CeCuAl (P-62m, no. 189) by PBE -> density 6.41 g/cm³, energy above competing phases 15 meV/atom, cohesive energy 4.10 eV/atom, states at Fermi level 2.28 per eV per atom
BeAlCrO4 (C2/m, no. 12) by PBE -> shear modulus 126.2 GPa, Young's modulus 312 GPa
RbLuW2O8 (Pccm, no. 49) by r2SCANh -> calculated least direct gap 5.51 eV, calculated band gap with spin-orbit coupling 5.48 eV, density 6.97 g/cm³, energy above competing phases 26 meV/atom
Ca2Ni17 (R-3m, no. 166) by r²SCAN -> volume 12.4 Å³/atom
LuY2Pd3Bi3 (I-4m2, no. 119) by HSE06 -> calculated least direct gap 0.11 eV
Rb2KScF6 (R3, no. 146) by r²SCAN -> volume 19.0 Å³/atom [experiment: Rb2KScF6 (P21/c): volume = 18.17 Å³/atom (150 K, diffraction)]
LaYOs4P4 (P4/mmm, no. 123), temperature: 1600 by PET-MAD, by classical dynamics at 300 K -> linear thermal expansion at 300 K in dynamics under a universal potential 9.6 10⁻⁶/K
Mg2P2O7·3H2O (P1, no. 1) by HSE06 -> calculated band gap 7.36 eV
Sr2FeRuO6 (C2/m, no. 12) by r²SCAN -> volume 12.3 Å³/atom
Ba6Mo2Tc3O18 (R-3m, no. 166) by r2SCAN+U -> density 6.72 g/cm³
Ba2Si6P6S5 (C2, no. 5) by HSE06 -> calculated band gap 1.64 eV
Y3FeC2 (Pmmm) by r²SCAN -> density 5.14 g/cm³, cohesive energy 5.67 eV/atom, states at Fermi level 0.343 per eV per atom
SrCa2Cl6 (C2/c, no. 15) by r²SCAN -> formation energy -2.74 eV/atom
TbBS3 (P6_3/m, no. 176) by r²SCAN (remark: 4f moments left out) -> magnetic moment 0.00 μB/atom
BiAlO3 (Cm, no. 8) by r²SCAN -> volume 11.9 Å³/atom
brucite (magnesium hydroxide) by HSE06+D3 -> calculated least direct gap 6.56 eV, density 2.51 g/cm³, energy above competing phases -5 meV/atom [experiment: density = 2.36 g/cm³ (brucite)]
Ta2PdH2 (I4/mmm, no. 139) by PBE -> formation energy -0.20 eV/atom
Pr2SiO5 (P21/c) by HSE06 (remark: 4f levels left out) -> calculated band gap 6.28 eV
lead carbonate (R3m, no. 160) by r2SCAN+rVV10 -> density 6.95 g/cm³, energy above competing phases 11 meV/atom, cohesive energy 5.39 eV/atom [experiment: PbCO3 (Pnma): cohesive energy = 2358.3 kJ/mol (298 K); PbCO3 (cerussite, Pnma): density = 6.6 g/cm³ (specific gravity)]
LiBeN (P2_1/c, no. 14) by r²SCAN -> density 1.97 g/cm³, cohesive energy 4.39 eV/atom
YRhIr (Cmcm), no spin by r²SCAN -> formation energy -0.81 eV/atom
CeIr2 (Fd-3m, no. 227) by PBE -> magnetic moment 0.00 μB/atom
Li2MnSnSe4 (Pmn21) by r²SCAN -> calculated band gap 1.72 eV [experiment: Li2MnSnSe4 (orthorhombic): band gap = 2.03 eV]
LiRhIn2 (Fm-3m, no. 225) by r²SCAN -> shear modulus 41 GPa, Young's modulus 109 GPa
Zr2WNiSi2 (P-62m, no. 189) by r²SCAN -> shear modulus 89 GPa, Young's modulus 228 GPa
LaCeOs4 (R-3m, no. 166) by r²SCAN -> volume 18.7 Å³/atom
TlInTe2 (I-4m2) by r²SCAN -> volume 35.7 Å³/atom [experiment: TlInTe2 (I4/mcm): volume = 32.38 Å³/atom (diffraction)]
Sr3Ge2O7 (I4/mmm, no. 139) by PBE -> formation energy -2.30 eV/atom
CoS (Cccm) by r²SCAN -> volume 16.3 Å³/atom [experiment: CoS (P63/mmc): volume = 12.66 Å³/atom (diffraction)]
Ba3RhO5 (Immm, no. 71) by r²SCAN -> density 6.62 g/cm³, energy above competing phases 16 meV/atom, cohesive energy 5.14 eV/atom, states at Fermi level 0.24 per eV per atom
tetrasulfur dinitride (P4_2nm, no. 102) by r2SCAN+D4 -> calculated least direct gap 1.52 eV
BaYCuS3 (Cmcm, no. 63), gap: HSE06, wavelength: 589, thickness: 500 by r2SCAN with independent particles and HSE06's gap, where absorption reaches 1 per μm (remark: by direct transitions alone, 0.64 eV above the indirect gap) -> photon energy at which absorption reaches 1 per μm 2.75 eV